{"formula": "(100) plutonium oxybromide surface", "sg": "P4/nmm", "case": "8.1 Å thick", "xc": "PBEsol+U", "largest atomic spin magnetic moment [Bohr magnetons]": 4.295}
{"formula": "Hf5Te4", "sg": "I4/m", "case": "La substituting for Hf (13-fold site), doped with 6.67% lanthanum", "xc": "r²SCAN", "mean density of states in a window of roughly ±0.4 eV centred on EF [states/eV per atom]": 0.604}
{"formula": "AgSe2NbO7", "sg": "Cmcm", "xc": "ωB97X", "computed largest spacing between adjacent energy levels near the Fermi level [eV]": 7.850, "computed energy separation between the highest filled and lowest empty states [eV]": 7.850, "observed": "band gap = 3.12 eV (powder, 295 K, diffuse reflectance)"}
{"formula": "(001) α-cristobalite beryllium fluoride surface", "case": "8.3 Å thick", "xc": "HSE12", "remark": "doubtful: it includes the strain energy of another functional's geometry", "E_surf [J/m^2]": 0.73}
{"formula": "Pb7S5Se2", "sg": "R-3m", "case": "neutral vacancy on the Se sublattice, cell size N_atoms = 42", "xc": "r²SCAN", "average outward displacement of the defect's nearest neighbors [Å]": -0.132, "maximum displacement of a host atom from its unrelaxed position [Å]": 0.283}
{"formula": "Sc4C2SbP", "sg": "P-6m2", "case": "As substituting for Sb, 1 in 4", "xc": "r²SCAN", "substitution energy E_sub [eV]": -0.07}
{"formula": "Ag2GaAl4", "sg": "R-3m", "case": "Cd substituting for Ag, sublattice concentration 1/8", "xc": "HSE06", "mean density of states in a window of roughly ±0.4 eV centred on EF [states/eV per atom]": 0.285}
{"formula": "Y6BS5", "sg": "C2/m", "xc": "HISS", "computed energy band gap [eV]": 0.00}
{"formula": "Mn3N2", "sg": "R-3c", "xc": "AM05", "magnetic moment per atom [μB per atom]": 1.13}
{"formula": "YIn5O9", "sg": "Cm", "xc": "r²SCAN", "crystal density [g/cm3]": 7.101, "average nearest-neighbor distance ⟨dNN⟩ [Å]": 2.144, "lattice constant a [Å]": 13.69, "b lattice parameter [Å]": 3.351, "c [Å]": 8.407, "∠(a, c) of the conventional cell [degrees]": 101.9}
{"formula": "(010) Bi5Sb7 surface", "sg": "Cm", "case": "19.9 Å thick", "xc": "BEEF-vdW", "remark": "doubtful: it includes the strain energy of another functional's geometry", "E_surf [J/m^2]": 0.49}
{"formula": "(311) L12 Fe3Ga surface", "sg": "Pm-3m", "case": "4.3 Å thick", "xc": "r²SCAN+rVV10", "mean density of states in a window of roughly ±0.2 eV centred on EF [states/eV per atom]": 0.574, "electron spin polarization in an energy window around EF [%]": -34.97, "largest atomic spin magnetic moment [Bohr magnetons]": 3.005}
{"formula": "(100) Nb2WTiO8 surface", "sg": "Cmmm", "case": "10.2 Å thick", "xc": "r²SCAN+D3(BJ)-ATM", "remark": "doubtful: it includes the strain energy of another functional's geometry", "E_surf [J/m^2]": 1.18}
{"formula": "(110) Ca4Ga2N surface", "sg": "I41/amd", "case": "8.4 Å thick", "xc": "PBEsol", "mean density of states in a window of roughly ±0.2 eV centred on EF [states/eV per atom]": 0.423}
{"formula": "Nb2PtSi2", "sg": "P4/mbm", "case": "Au substituting for Pt, sublattice concentration 1/6", "xc": "PBEsol", "substitution energy E_sub [eV]": 1.52}
{"formula": "V5RhSi2", "sg": "P-4m2", "case": "neutral vacancy on the vanadium sublattice (site 1 of 2), supercell size: 32 atoms, reference: pure elements", "xc": "PET-OMat-S (machine-learned potential)", "E_f [eV]": 1.91}
{"formula": "Ti4C3S", "sg": "P63/mmc", "xc": "WC", "mean density of states in a window of roughly ±0.4 eV centred on EF [states/eV per atom]": 0.278}
{"formula": "rock-salt ScP", "sg": "Fm-3m", "xc": "rSCAN", "volume [Å³/atom]": 18.7, "observed": "volume = 18.74 Å³/atom (diffraction)"}
{"formula": "C3NH5Br", "case": "sheet", "xc": "HSE06", "computed largest spacing between adjacent energy levels near the Fermi level [eV]": 5.001, "computed energy separation between the highest filled and lowest empty states [eV]": 5.001}
{"formula": "(001) CaNiGa2 surface", "sg": "Cmcm", "case": "10.3 Å thick", "xc": "HSE06", "computed energy band gap [eV]": 0.00}
{"formula": "Nb4Sn3", "sg": "I4/mmm", "case": "Ga substituting for Sn (14-fold site), sublattice concentration 1/15", "xc": "vdW-DF3-opt2", "remark": "doubtful: it includes the strain energy of another functional's geometry", "substitution energy E_sub [eV]": -0.16}
{"formula": "(001) alpha-copper(II) orthovanadate surface", "sg": "P-1", "case": "18.2 Å thick", "xc": "r²SCAN", "ionisation energy [eV]": 6.57}
{"formula": "ordered Hf2.5Ti0.5Si2", "sg": "P4/m", "xc": "SOGGA", "mean density of states in a window of roughly ±0.4 eV centred on EF [states/eV per atom]": 0.711, "alloy formation enthalpy from the P4/mbm parent compounds Hf3Si2 and Ti3Si2 [meV/atom]": 4.385}
{"formula": "Ti4Zr2C5", "sg": "R-3m", "case": "neutral Ti interstitial, supercell size: 33 atoms, reference: pure elements", "xc": "HSE06", "remark": "doubtful: it includes the strain energy of another functional's geometry", "E_f [eV]": 1.76}